DFT results

According to r2SCAN+D3(BJ), C10H10Cl6IN2P (space group C2/m, no. 12) has an average volume per atom of 14.6 Å3/atom. According to DFT-HSE06, Zr6RuRh (space group I4/mmm, no. 139) has a theoretical VBM–CBM gap of 0.00 eV. At the DFT-r2SCAN level, HfAl3C2N2 (space group C2/m) shows a crystal density of 6.317 g/cc, a mean NN distance of 2.081 Å, a lattice parameter a of 11.35 Å, a unit cell dimension b of 2.997 Å, a lattice parameter c of 5.258 Å and a β (conventional cell) of 113.7 degrees. At the DFT-HSE06 level, MoNiAg2Al6 (space group Amm2) shows an average volume per atom of 15.0 Å3/atom. At the MACE-MPA-0 (machine-learned potential) level, Sc4PbTe3 (space group Pm-3m, no. 221) shows a lowest optical phonon frequency at Γ (imaginary shown as negative) of 31.58 1/cm. At the rev-vdW-DF2 level, HfTi2PtSe8 (space group P2/m, no. 10) shows a density of states within about 0.4 eV of the Fermi energy of 0.366 states/eV per atom. At the SevenNet-l3i5 (machine-learned potential) level, TiNiFe2Ir2Al2 (space group P-4m2, no. 115) (remark: not the ground state) shows an enthalpy of formation of -0.56 eV atom⁻¹. According to r2SCAN0, ZnSnP14 (space group Pnma, no. 62) has a theoretical minimum direct band gap of 2.740 eV. In the lab, ZnSnP14 (Pnma) shows a band gap of 1.6 eV. At the HSE03 level, TiNbW2Al12 (space group Pmmm, no. 47) (+1.5% axial strain along [100] at fixed cross-section) shows a theoretical VBM–CBM gap of 0.00 eV. According to rev-vdW-DF2, Sn3S3Se2Te (space group P3m1, no. 156) (under biaxial strain of -0.8% in the (0001) plane) (remark: doubtful: the average over energy may be far from the value at the Fermi level itself, and can even change the other way) has a density of states within about 0.2 eV of the Fermi energy of 0.205 states/eV per atom. According to DFT-PBEsol, SnPd4In (space group Cmmm, no. 65) has an average volume per atom of 16.3 Å3/atom. According to SevenNet-l3i5 (machine-learned potential), Sr4NbSb3O14 (space group Cm) (+2% biaxial strain in the (001) plane, other dimensions held) has an E(ε) − E(0) of 9.951 meV atom⁻¹ and a mean in-plane stress (negative in compression) of 5.209 GPa.